DFT results

compound & space group & case & measured & method & remark & result \\
\hline
HfAuPtZn & F-43m & - & - & r²SCAN & - & ρ 15.63 g/cm^3; mean nearest-neighbour distance 2.800 angstrom; unit cell dimension a 6.466 angstrom; average of the 12 shortest interatomic distances from the Au site 2.944 angstrom \\
GaAl2B2N5 & R3m & - & - & r²SCAN & - & ρ 4.061 g/cm^3; mean nearest-neighbour distance 1.699 angstrom; unit cell dimension a 2.921 angstrom; cell parameter along the c axis 35.75 angstrom; N-site bond distance averaged over the first neighbor shell 1.779 angstrom \\
Ga2PN & P4/mmm & - & - & r²SCAN & - & ρ 5.747 g/cm^3; mean nearest-neighbour distance 2.365 angstrom; avg. distance from N to its 6 NNs 2.371 angstrom; avg. distance from P to its 6 NNs 2.371 angstrom \\
Al2Mg6La & P4/mmm & - & - & r²SCAN & - & ρ 2.676 g/cm^3; mean nearest-neighbour distance 2.891 angstrom; unit cell dimension a 4.545 angstrom; cell parameter along the c axis 10.17 angstrom; average of the 16 shortest interatomic distances from the La site 3.572 angstrom \\
HgYCsSe3 & Cmcm & - & density = 5.954 g/cm³ (orthorhombic, single crystal, 153 K, calculated from X-ray cell), a = 4.223, b = 15.839, c = 10.997 Å (153 K, diffraction, on the paper's own axes) & r²SCAN & - & ρ 5.715 g/cm^3; mean nearest-neighbour distance 2.852 angstrom; unit cell dimension a 4.271 angstrom; unit cell dimension b 16.14 angstrom; cell parameter along the c axis 11.12 angstrom; average of the 4 shortest interatomic distances from the Hg site 2.671 angstrom \\
Na3AsSe4 & I-43m & - & - & HSE06 & - & ρ 3.787 g/cm^3; mean nearest-neighbour distance 2.586 angstrom; unit cell dimension a 7.388 angstrom; average of the 4 shortest interatomic distances from the As site 2.324 angstrom \\
CrTiSi3C5 & P3m1 & - & - & r²SCAN & - & ρ 3.653 g/cm^3; mean nearest-neighbour distance 1.909 angstrom; unit cell dimension a 3.139 angstrom; cell parameter along the c axis 13.01 angstrom; average of the 4 shortest interatomic distances from the Cr site 1.948 angstrom \\
BiCu3S2Te2 & Cmm2 & - & - & r²SCAN & - & ρ 6.265 g/cm^3; mean nearest-neighbour distance 2.450 angstrom; unit cell dimension a 8.107 angstrom; unit cell dimension b 8.341 angstrom; cell parameter along the c axis 5.636 angstrom; average of the 2 shortest interatomic distances from the Bi site 2.690 angstrom \\
wurtzite-derived Mg2SbN3 & - & - & - & r²SCAN & - & ρ 4.354 g/cm^3; mean nearest-neighbour distance 2.006 angstrom; unit cell dimension a 10.26 angstrom; unit cell dimension b 5.897 angstrom; cell parameter along the c axis 5.357 angstrom; average of the 4 shortest interatomic distances from the Sb site 1.997 angstrom \\
ordered Hg0.25Cd0.75Se & P-43m & - & - & HSE06 & - & ρ 6.088 g/cm^3; mean nearest-neighbour distance 2.662 angstrom; unit cell dimension a 6.152 angstrom; average of the 4 shortest interatomic distances from the Cd site 2.660 angstrom \\
Zn3CdS2Se2 & R3m & - & - & r²SCAN & - & ρ 4.897 g/cm^3; mean nearest-neighbour distance 2.413 angstrom; unit cell dimension a 3.967 angstrom; cell parameter along the c axis 39.60 angstrom; average of the 4 shortest interatomic distances from the Cd site 2.567 angstrom \\
AlGaZnSO3 & P1 & - & - & HSE06 & - & ρ 4.012 g/cm^3; mean nearest-neighbour distance 1.880 angstrom; unit cell dimension a 4.614 angstrom; unit cell dimension b 4.800 angstrom; cell parameter along the c axis 5.342 angstrom; avg. distance from S to its 3 NNs 2.287 angstrom \\
L12 Pt3Fe & Pm-3m & (001)-plane biaxial strain: -0.8% & unstrained Pt3Fe (isoferroplatinum, Pm-3m): density = 18.42 g/cm³ (calculated from X-ray cell) & r²SCAN & not the ground state & ρ 18.20 g/cm^3; mean nearest-neighbour distance 2.728 angstrom; distance from platinum to the closest atom in its first coordination shell 2.728 angstrom; longest Pt–neighbour distance in the first coordination sphere 2.753 angstrom; lattice strain Δd/d_0 of the (001) planes 1.019 % \\
AlRu3Nb4 & P4/mmm & - & - & PBEsol & - & ρ 9.212 g/cm^3; mean nearest-neighbour distance 2.726 angstrom; unit cell dimension a 2.982 angstrom; cell parameter along the c axis 14.23 angstrom; average of the 12 shortest interatomic distances from the Nb site 2.834 angstrom \\
Ag3Mo & Pmmm & - & - & r²SCAN & - & ρ 10.38 g/cm^3; mean nearest-neighbour distance 2.691 angstrom; unit cell dimension a 2.691 angstrom; unit cell dimension b 4.200 angstrom; cell parameter along the c axis 5.938 angstrom; average of the 12 shortest interatomic distances from the Ag site 2.884 angstrom \\
Ag4PdSr & F-43m & - & - & r²SCAN & - & ρ 8.609 g/cm^3; mean nearest-neighbour distance 2.922 angstrom; unit cell dimension a 7.844 angstrom; average of the 16 shortest interatomic distances from the Sr site 3.289 angstrom \\